Computed values

We ran DFT-PBEsol on samarium disulfide in P2₁/c and found that its mass per unit volume is 5.860 g/cc, its ⟨d_NN⟩ is 2.556 Å, its length of lattice vector a is 7.991 Å, its length of lattice vector b is 3.926 Å, its unit-cell edge length c is 7.749 Å and its cell angle beta (conventional cell) is 90.16 degrees. In the lab, SmS2 (cubic) shows a density of 5.66 g/cm³. When MoIr₃Co₂ in P6̄m2 (on the lattice of MoCu3Co2) is calculated with LAK, the calculated bandgap energy is 0.00 eV. We ran WC on ordered RuSi₀.₇₅Ge₀.₂₅ in R3 and found that its calculated bandgap energy is 0.17 eV. When Sr₂LaInTe₄ in P2/m is calculated with DFT-PBEsol, the G_Hill is 19.41 GPa, the E_Hill is 49.38 GPa, the Poisson's ratio (Voigt–Reuss–Hill average) is 0.272, the longitudinal sound velocity v_l (polycrystalline) is 3.357 km/s, the transverse wave speed c_T in a polycrystalline solid is 1.878 km/s and the Debye temperature (elastic) is 189.5 K. We ran DFT-HSE06 on MgZrNi2 in Fm-3m and found that its calculated bandgap energy is 0.00 eV. When KHg₄Bi₃ in P4/mmm (-1.5% biaxial strain in the (001) plane) is calculated with DFT-r2SCAN, the strain energy is 2.074 meV/atom and the ⟨σ_∥⟩ (tension positive) is -0.642 GPa. We ran WC on AgAu₂InSb₂ in P4̄m2 and found that its average volume per atom is 23.8 A^3/atom. We ran sX-LDA on La₂CdZnAs₂O₂ in P4̄m2 and found that its calculated bandgap energy is 1.50 eV. When K₂TiFCl₄ in P4/mmm is calculated with DFT (LDA) (remark: doubtful: it includes the strain energy of another functional's geometry), the heat of formation is -2.29 eV atom⁻¹. We ran DFT-HSE06 on Sn₂Se in P6₃/mmc (remark: doubtful) and found that its D(E) averaged from about 0.2 eV below to about 0.2 eV above E_F is 0.413 states/eV per atom. We ran DFT-HSE06 on germanium diselenide in I4̄2d (-1% biaxial strain in the (110) plane) and found that its calculated minimum vertical band gap is 2.815 eV, its strain energy is 0.673 meV/atom and its ⟨σ_∥⟩ (tension positive) is -0.372 GPa. When unstrained GeSe2 (P21/c) is measured, the band gap is 2.74 eV (at an unstated temperature). We ran LAK on KMnBiCl₆ in P312 (spins ferromagnetic) and found that its largest local magnetic moment (spin contribution) is 4.541 Bohr magnetons.